Q: What does r²SCAN+U give for CrBe₂TlF₈ (R3̄, rhombohedral)?
A: The volume is 13.4 Å^3/atom.

Task: estimate the r²SCAN result for GaSb₄F₁₃ (I4̄, tetragonal).
Answer: volume 16.1 Å^3/atom

Q: What does r²SCAN+U give for MoNa₃F₇ (Cm, monoclinic)?
A: The volume is 13.3 Å^3/atom.

Q: What does r²SCAN give for Os₂Sc (P6₃/mmc, hexagonal)?
A: The volume is 16.5 Å^3/atom.

Q: What does r²SCAN give for Ni₃Sc₂Ge₅ (Cmc2₁, orthorhombic)?
A: The volume is 15.1 Å^3/atom.

Task: estimate the r²SCAN result for InZnON (Pmc2₁, orthorhombic).
Answer: volume 13.7 Å^3/atom

Task: estimate the r²SCAN result for Au₅Cr (C2/m, monoclinic).
Answer: volume 17.2 Å^3/atom

Task: estimate the r²SCAN result for nantokite (CuCl).
Answer: volume 19.2 Å^3/atom
In the lab, it shows a volume of 19.90 Å³/atom (diffraction).

Q: What does r²SCAN+U give for Ni₂ZnAgF₈ (C2/m, monoclinic)?
A: The volume is 12.1 Å^3/atom.

Q: What does r²SCAN give for Mg3Cu8Ga (R3m)?
A: The volume is 13.7 Å^3/atom.

Q: What does r²SCAN+U+rVV10 give for NiBaCsCl₆ (I4̄m2, tetragonal)?
A: The volume is 25.2 Å^3/atom.

Q: What does r²SCAN give for Ga₂SrBa₂Si₂ (Immm, orthorhombic)?
A: The volume is 29.2 Å^3/atom.

Q: What does r²SCAN give for LaAg3Sn2 (C2/m)?
A: The volume is 23.2 Å^3/atom.

Q: What does r²SCAN give for Bi₂Li₈Po (Immm, orthorhombic)?
A: The volume is 20.7 Å^3/atom.

Task: estimate the r²SCAN+rVV10 result for CrKP₂Se₂S₅ (C2, monoclinic).
Answer: volume 23.9 Å^3/atom

Task: estimate the r²SCAN result for CuIr₂Mg₃Y₃ (P6̄2m, hexagonal).
Answer: volume 20.6 Å^3/atom